Computed values

| compound | space group | expt. | theory | remark | elastic constant C44 [GPa] | Poisson's ratio (Hill average) | longitudinal speed of sound in a polycrystal [km/s] | transverse speed of sound in a polycrystal [km/s] | elastic Debye temperature [K] |
|---|---|---|---|---|---|---|---|---|---|
| bct Sn | I4/mmm | Sn (I41/amd): Poisson's ratio 0.36, transverse speed of sound 1670 m/s (298 K, rolled); Sn (white, I41/amd): longitudinal speed of sound 3.3 km/s (298 K), Debye temperature 189 K | PET-OMat-S (machine-learned potential) | doubtful: it relaxed to a cell whose proportions differ from the given one's by over 8% | 3.99 | 0.429 | 2.889 | 1.017 | 113.5 |